DFT results

- Sn2S2SeTe, isolated sheet: HSE06 (remark: doubtful: the cells may differ in a second way, such as a distortion that only some of them made, so their differences needn't come from the stated change) calculated band gap 0.00 eV
- WS2 (P63/mmc, hexagonal), -1.2% biaxial strain in the (0001) plane: GW (G0W0@LDA) calculated band gap 1.39 eV; vs expt.: unstrained WS2 (P63/mmc): band gap 1.35 eV (indirect, bulk)
- AlFeMnSb (P21, monoclinic), -1.5% uniaxial strain along [001]: PBE calculated band gap 0.00 eV
- Sc2Ge2S5, isolated sheet: vdW-DF calculated band gap 1.21 eV
- ZrGeO4 (I-4m2, tetragonal): PW91 calculated band gap 3.07 eV
- SnCSi2O8 (Pmmm): PBE calculated band gap 0.32 eV
- cubic GaAs: PBE calculated band gap 0.47 eV; vs expt.: band gap 1.42 eV (zincblende, 300 K, spectroscopic ellipsometry)
- KCsBr2 (P-3m1, trigonal), +1.5% biaxial strain in the (0001) plane, other dimensions held: HSE06+D3(BJ) calculated band gap 5.50 eV
- TiW2HfSi4 (Pm, monoclinic), +1% biaxial strain in the (001) plane, other dimensions held: PBEsol calculated band gap 0.00 eV
- ZrHf3O8 (P-42m, tetragonal), +1% uniaxial strain along [001]: PBE calculated band gap 4.50 eV
- Ga2AlNAs2 (P3m1): PBE calculated band gap 0.00 eV
- AlCrC (R-3m, rhombohedral): rev-vdW-DF2 calculated band gap 0.00 eV